Computed values

With PBE+D3(BJ), we obtain for a W substitutional on Mo (next to 6 Se) in ordered MoS0.5Se1.5 (P3m1) (sublattice concentration 1/8) a unit cell dimension a of 3.243 Å, a unit cell dimension c of 12.55 Å, an avg. dopant–NN distance (6 neighbors) of 2.523 Å and a volume change per atom of 0.094 %.

With r2SCAN+rVV10, we obtain for face-centered cubic Au a density of states within about 0.4 eV of the Fermi energy of 0.286 states/eV per atom, a G_H of 21.91 GPa, an E_Hill of 62.99 GPa, an elastic tensor component C11 of 184.8 GPa, an elastic tensor component C12 of 159.6 GPa and an elastic tensor component C44 of 31.72 GPa. Measurements on it find a shear modulus of 27 GPa, a Young's modulus of 80 GPa (fcc, 293 K), a C11 of 186 GPa (single crystal, 298 K, adiabatic), a C12 of 162.98 GPa (single crystal, 296.5 K) and a C44 of 42 GPa (fcc).

Calculations on Nb substituting for Sn in Cu2ZnSnS4 (I-4) (1 in 4) with PW91 (remark: doubtful: the moment doesn't fit the electron count, so bands are partly filled on this k-mesh) yield a net spin magnetization integrated over the cell of 0.788 μ_B and a maximum local spin moment of 0.603 μ_B.

Calculations on a neutral missing Te atom in hexagonal CdTe (36-site supercell, μ_Te at the Te-rich limit) with DFT-PBEsol (remark: doubtful) yield a ΔE_f of 2.58 eV.